DFT results

| formula | space group | system | theory | remark | volume [Å^3/atom] | experiment |
|---|---|---|---|---|---|---|
| Li2InBS4 | I-4 | - | r2SCAN | - | 19 | - |
| ZnTl$_{3}$AsSe$_{4}$ | P1, #1 | - | HSE06 | - | 29 | - |
| Bi$_{3}$RuFe$_{2}$O$_{9}$ | P$\bar{3}$m1, #164 | - | SevenNet-l3i5 (machine-learned potential) | - | 13 | - |
| C$_{10}$H$_{16}$N$_{2}$Se$_{2}$ | P$\bar{1}$, #2 | at 1 GPa | BEEF-vdW | - | 10 | - |
| La$_{2}$SbSe | Fd$\bar{3}$m, #227 | +2.4% biaxial strain in the (001) plane | PBEsol | - | 32 | - |
| SrAg$_{2}$SnS$_{3}$Se | P1, #1 | - | r2SCAN | - | 25 | - |
| ScAl$_{2}$GaN$_{4}$ | Cmmm, #65 | - | PBEsol | - | 9 | - |
| indium monosulfide | Pnnm, #58 | - | PBEsol | doubtful: it relaxed to a cell whose proportions differ from the given one's by over 8% | 23 | volume 23.29 Å³/atom (diffraction) |
| LaAlSiO | P6$_{3}$mc, #186 | at 5 GPa | HSE06 | - | 19 | - |
| Ir4AgGa3 | P4/mmm | - | PBEsol | - | 14 | - |
| BaSr$_{3}$Pt$_{4}$Te$_{4}$ | C2/m, #12 | +0.5% uniaxial strain along [010] | MACE-MPA-0 (machine-learned potential) | - | 28 | - |
| Mo3Ru3Ga2 | R3m | - | PBEsol | - | 14 | - |
| stannite Cu2CdGeSe4 | I-42m | -3% biaxial strain in the (100) plane | SOGGA | - | 22 | - |
| WRu5 | P-62m | - | PBEsol | - | 14 | - |
| Ag$_{4}$SeF$_{2}$ | P2/m, #10 | - | r2SCAN | - | 19 | - |
| CoPSe | P21/c | at 12 GPa | SOGGA11 | - | 14 | - |
| Ga$_{3}$Al$_{2}$N$_{2}$P$_{3}$ | Cm, #8 | - | r2SCAN | - | 16 | - |
| Ti$_{4}$RuNiAl$_{6}$ | Imm2, #44 | - | MACE-MPA-0 (machine-learned potential) | - | 15 | - |
| La$_{2}$NiP | Pnma, #62 | - | BEEF-vdW | - | 24 | - |
| Co7Sn | Fm-3m | +2.4% uniaxial strain along [110] | PBEsol | - | 12 | - |
| CrIr3 | P63/mmc | +1.5% uniaxial strain along [0001] | SevenNet-l3i5 (machine-learned potential) | - | 14 | - |
| Sc$_{4}$Ru$_{3}$Pd | Cmmm, #65 | - | PBEsol | - | 16 | - |
| Cu$_{4}$As$_{6}$N$_{12}$O | I$\bar{4}$3m, #217 | at 6 GPa | PET-OMat-S (machine-learned potential) | - | 13 | - |
| Ni$_{3}$Sn$_{4}$ | C2/m, #12 | -1.2% uniaxial strain along [100] | r2SCAN | - | 18 | unstrained Ni3Sn4 (C2/m): volume 17.86 Å³/atom (diffraction) |
| KAg2PCl6 | R3 | - | r2SCAN | - | 28 | - |
| W$_{3}$Pt | Pm$\bar{3}$n, #223 | -1% biaxial strain in the (001) plane | PET-OMAD-S (machine-learned potential) | - | 15 | - |
| ordered Si$_{0.5}$Ge$_{0.3}$Sn$_{0.2}$ | Cm, #8 | -1.5% uniaxial strain along [001] | PBEsol | - | 23 | - |
| Ca2LaInSi | I4mm | - | PBEsol | - | 28 | - |
| Zr$_{6}$Zn$_{7}$ | R$\bar{3}$m, #166 | - | r2SCAN | - | 18 | - |
| AlGa | Amm2 | - | r2SCAN | - | 18 | - |
| wurtzite mercuric telluride | - | - | BLYP | - | 40 | HgTe (F-43m): volume 33.70 Å³/atom (diffraction) |
| Sn$_{7}$Si$_{2}$C$_{3}$ | P3m1, #156 | at 2 GPa | PBEsol | - | 20 | - |